{"compound": "ReMoV2S8", "system": "freestanding sheet, +4.5% in-plane uniaxial strain perpendicular to the shortest lattice vector", "method": "DFT (PBE)", "electronic density of states near the Fermi level (within about 0.2 eV) [states/eV per atom]": 0.328, "energy difference ΔE with respect to the unstrained lattice [meV/atom]": 18.00, "2D uniaxial stress σ (positive in tension) [N/m]": 4.505}
{"compound": "ordered Hf0.5Zr0.25Ti0.25O2", "space_group": "#111", "method": "MACE-MPA-0 (machine-learned potential)", "mean atomic volume [Å3/atom]": 11.0}
{"compound": "spinel Hf3N4", "method": "DFT (PBEsol)", "mean atomic volume [Å3/atom]": 12.9, "measured": "Hf3N4 (I-43d): volume = 10.75 Å³/atom (diffraction)"}
{"compound": "TiTaSi2", "space_group": "P-6m2", "method": "MACE-MPA-0 (machine-learned potential)", "remark": "without LO-TO splitting", "maximum zone-center phonon frequency (no LO-TO splitting) [cm-1]": 233}
{"compound": "Fe16VLa2", "space_group": "#160", "method": "DFT (PBE)", "mean atomic volume [Å3/atom]": 14.1}
{"compound": "GeTi3O8", "space_group": "#160", "system": "(0001)-plane biaxial strain: +1.2%", "method": "PET-OMAD-S (machine-learned potential)", "energy difference ΔE with respect to the unstrained lattice [meV/atom]": 2.408, "average of the two in-plane principal stresses (tension taken as positive) [GPa]": 1.392}
{"compound": "ordered Si0.5Ge0.5", "space_group": "#194", "method": "optB86b-vdW", "formation enthalpy [eV atom⁻¹]": 0.33}
{"compound": "Be2KBO3F2", "space_group": "#155", "method": "r2SCAN+D3(BJ)", "electron band mass [mₑ]": 0.58}
{"compound": "Mo3W4N7", "space_group": "#187", "system": "(11-20)-plane biaxial strain: +1.2%", "method": "DFT (r2SCAN)", "lattice parameter a [Å]": 2.882, "length of lattice vector c [Å]": 20.42, "density [g/cm³]": 12.80, "mean nearest-neighbour (NN) spacing [Å]": 2.177, "smallest first-neighbour distance of molybdenum [Å]": 2.238, "longest Mo bond length in the first coordination shell [Å]": 2.279}
{"compound": "sulvanite-type TaCu3Se4", "system": "-1.5% axial strain in the [111] direction", "method": "DFT (PBE)", "remark": "doubtful", "uniaxial tensile stress (negative in compression) [GPa]": -0.737}
{"compound": "cubic Ag2O", "space_group": "#224", "method": "DFT (PBE)", "lattice parameter a [Å]": 4.817, "density [g/cm³]": 6.888, "mean nearest-neighbour (NN) spacing [Å]": 2.086, "smallest first-neighbour distance of silver [Å]": 2.086, "longest Ag bond length in the first coordination shell [Å]": 2.086, "measured": "a = 4.72 Å (cubic, 298 K), density = 7.14 g/cm³ (cubic, 289.65 K)"}
{"compound": "ordered In0.5Ga0.5AlO3", "space_group": "#146", "method": "DFT (r2SCAN)", "remark": "doubtful", "m_h* (harmonic average over directions) [mₑ]": 1.984}
{"compound": "AlBiTiScO6", "space_group": "#146", "system": "(0001)-plane biaxial strain: -0.8%", "method": "DFT (PBEsol)", "theoretical electronic band gap [eV]": 0.00}
{"compound": "A15 GaV3", "method": "SCAN", "electronic density of states near the Fermi level (within about 0.2 eV) [states/eV per atom]": 1.209, "spin polarisation of the electronic states near the Fermi level [%]": -30.59, "largest atomic spin magnetic moment [μB]": 0.462}
{"compound": "InAl6Sb5As2", "space_group": "Imm2", "method": "HSEsol", "theoretical direct gap E_g,dir [eV]": 1.385}
{"compound": "PtHfSe4", "space_group": "#10", "method": "PBE+rVV10L", "remark": "doubtful: it includes the strain energy of another functional's geometry", "formation enthalpy [eV atom⁻¹]": -0.76}
{"compound": "Pb2RuNbO6", "space_group": "P4/mmm", "method": "DFT (r2SCAN)", "magnetic moment per atom [Bohr magnetons per atom]": 0.11}
{"compound": "MoPtNiAl3", "space_group": "Amm2", "method": "SCAN", "electronic density of states near the Fermi level (within about 0.2 eV) [states/eV per atom]": 0.502}
{"compound": "anhydrite (CaSO4)", "method": "DFT (PBEsol)", "longest Ca bond length in the first coordination shell [Å]": 2.535}
{"compound": "AlAgSSe", "space_group": "#9", "method": "PBEsol+D3(BJ)", "m_h* (harmonic average over directions) [mₑ]": 0.498}
{"compound": "InCuAg", "space_group": "#8", "method": "DFT (r2SCAN)", "mean atomic volume [Å3/atom]": 16.8}
{"compound": "ordered W0.75Mo0.25Ge0.25Si1.75", "space_group": "#6", "system": "(010)-plane biaxial strain: -3%", "method": "PET-OMat-S (machine-learned potential)", "energy difference ΔE with respect to the unstrained lattice [meV/atom]": 45.12, "average of the two in-plane principal stresses (tension taken as positive) [GPa]": -18.69}
{"compound": "rutile GeO2", "space_group": "#136", "system": "+1.5% axial strain in the [001] direction", "method": "DFT (PBEsol)", "lowest optical phonon frequency at Γ (imaginary shown as negative) [cm-1]": 156.1, "orientationally averaged electronic relative permittivity ε_r,∞": 4.485, "polarization-averaged long-wavelength refractive index": 2.118, "measured": "unstrained GeO2 (P42/mnm): electronic permittivity = 4.4 (along c); unstrained GeO2 (crystalline, 6-coordinated Ge, P42/mnm): refractive index = 2.016 (at 589 nm, mean over crystal directions if anisotropic)"}
{"compound": "AuInS3", "space_group": "#9", "system": "(001)-plane biaxial strain: +1.5%", "method": "DFT (LDA)", "electron band mass [mₑ]": 0.73}
{"compound": "TaLaBa2O6", "space_group": "#123", "method": "AM05", "mean atomic volume [Å3/atom]": 16.4}
{"compound": "wurtzite GaP", "space_group": "P63mc", "method": "DFT (PBEsol)", "G_VRH [GPa]": 52.60, "Hill Young's modulus E_H [GPa]": 130.7, "single-crystal elastic constant C11 [GPa]": 161.8, "single-crystal elastic constant C12 [GPa]": 53.50, "single-crystal elastic constant C13 [GPa]": 35.63, "measured": "GaP (F-43m): shear modulus = 56.5 GPa, Young's modulus = 140 GPa"}
{"compound": "VTi3Si8", "space_group": "#38", "method": "SevenNet-0 (machine-learned potential)", "mean atomic volume [Å3/atom]": 14.0}
{"compound": "CdLiF3", "space_group": "#221", "method": "PET-MAD-S 1.6 (machine-learned potential)", "isotropic aggregate V_P [km/s]": 5.251, "aggregate shear-wave velocity V_S [km/s]": 2.889, "Θ_D (elastic) [K]": 446.9}
{"compound": "pyrochlore La2Hf2O7", "space_group": "Fd-3m", "method": "PET-OMAD-S (machine-learned potential)", "mean atomic volume [Å3/atom]": 14.2}
{"compound": "Sn3Si4Ge7", "space_group": "#160", "system": "(0001)-plane biaxial strain: +1.5%", "method": "DFT (r2SCAN)", "theoretical electronic band gap [eV]": 0.00}
{"compound": "Al3P2As", "space_group": "#156", "method": "DFT (PBEsol)", "formation enthalpy [eV atom⁻¹]": -0.52}
{"compound": "InNiLi2", "space_group": "#216", "system": "(111)-plane biaxial strain: -1.2%", "method": "DFT (PBE)", "theoretical electronic band gap [eV]": 0.00}